Calculated properties

| Crystal | Space group | System | Theory | Remark | Result | experiment |
|---|---|---|---|---|---|---|
| KSrSCl | R3m | - | r2SCAN | - | formation energy -2.24 eV/atom | - |
| PtAs | P3̄m1 | - | PET-OMat-S (machine-learned potential) | - | single-crystal elastic constant C44 44.89 GPa; ν_VRH 0.385; polycrystalline longitudinal sound velocity 3.721 km s⁻¹; transverse sound velocity v_t of the polycrystalline aggregate 1.610 km s⁻¹; elastic Debye temperature θ_D 199.7 K | - |
| BaMgOPo | P6₃mc | (0001) biaxial strain, ε = +2% | r2SCAN | without LO-TO splitting | top zone-centre optical mode 631 cm⁻¹ | - |
| SrZnO2 | Cmcm | on the lattice of BaZnO2 | TPSS | - | calculated electronic band gap 1.68 eV | SrZnO2 (Pnma): band gap = 3.95 eV (nanostructure, optical absorption edge) |